{"formula": "LiAuGa2", "sg": "Fm-3m, no. 225", "case": "cell parameters taken from LiIrGa2", "xc": "PBEsol", "mean distance to the nearest neighbour [Å]": 2.613, "mean distance from the Au site to its 8 nearest neighbours [Å]": 2.613}
{"formula": "lithium nitrate", "sg": "R-3c, no. 167", "case": "+1% strain along the [11-20] axis, no transverse cell relaxation", "xc": "PBEsol", "remark": "without LO-TO splitting", "highest zone-center phonon [cm-1]": 1409, "measured": "unstrained LiNO3 (R-3c): highest zone-centre phonon 1385 cm⁻¹ (single crystal, polarized Raman spectroscopy)"}